{"formula": "Bi2FeScO6", "sg": "P4/mmm, No. 123", "xc": "SevenNet-0 (machine-learned potential)", "remark": "without LO-TO splitting", "highest optical phonon frequency at Γ [cm^-1]": 699}
{"formula": "AlBN2", "sg": "P3m1, No. 156", "case": "+0.75% shear strain between [1-100] and [11-20]", "xc": "PBE", "remark": "without LO-TO splitting", "highest optical phonon frequency at Γ [cm^-1]": 1003}
{"formula": "wurtzite BeO", "case": "+1.6% biaxial strain in the (10-10) plane", "expt.": "unstrained BeO (bromellite, P63mc): highest zone-centre phonon 1097 cm⁻¹ (Raman)", "xc": "PBEsol", "remark": "without LO-TO splitting", "highest optical phonon frequency at Γ [cm^-1]": 856}
{"formula": "ThGa2", "sg": "I41/amd, No. 141", "case": "+1.6% biaxial strain in the (001) plane, other dimensions held", "xc": "r2SCAN", "remark": "without LO-TO splitting", "highest optical phonon frequency at Γ [cm^-1]": 257}
{"formula": "WMoS3Se", "sg": "P3m1, No. 156", "case": "+2% biaxial strain in the (0001) plane", "xc": "PBE+D3(BJ)", "remark": "without LO-TO splitting", "highest optical phonon frequency at Γ [cm^-1]": 435}
{"formula": "NbBi", "sg": "I41md", "case": "-0.8% biaxial strain in the (001) plane", "xc": "PET-MAD-S 1.6 (machine-learned potential)", "remark": "without LO-TO splitting", "highest optical phonon frequency at Γ [cm^-1]": 229}
{"formula": "BaSbCl", "sg": "Cc, No. 9", "case": "+1.5% uniaxial strain along [010], other dimensions held", "xc": "PBEsol", "remark": "doubtful: a control may not isolate what it is meant to, or may not be quite as described; without LO-TO splitting", "highest optical phonon frequency at Γ [cm^-1]": 136}
{"formula": "GeSe", "case": "two-dimensional structure", "xc": "optB88-vdW", "remark": "doubtful: it relaxed to a cell whose proportions differ from the given one's by over 8%; without LO-TO splitting", "highest optical phonon frequency at Γ [cm^-1]": 221}
{"formula": "NbVWS8", "sg": "Cm, No. 8", "xc": "PET-MAD-S 1.6 (machine-learned potential)", "remark": "without LO-TO splitting", "highest optical phonon frequency at Γ [cm^-1]": 598}
{"formula": "Cu2NF", "sg": "P-4m2, No. 115", "xc": "PBE", "remark": "without LO-TO splitting", "highest optical phonon frequency at Γ [cm^-1]": 642}
{"formula": "cubic Ag2O", "sg": "Pn-3m", "expt.": "highest zone-centre phonon 540 cm⁻¹ (powder, 300 K, far-infrared absorption)", "xc": "r2SCAN", "remark": "without LO-TO splitting", "highest optical phonon frequency at Γ [cm^-1]": 550}
{"formula": "ordered Si0.5Ge0.5", "sg": "R3m, No. 160", "case": "-0.5% biaxial strain in the (0001) plane", "expt.": "Si0.5Ge0.5 (diamond-type random alloy, Fd-3m): highest zone-centre phonon 490 cm⁻¹ (film, 300 K, Raman scattering)", "xc": "PBE", "remark": "without LO-TO splitting", "highest optical phonon frequency at Γ [cm^-1]": 455}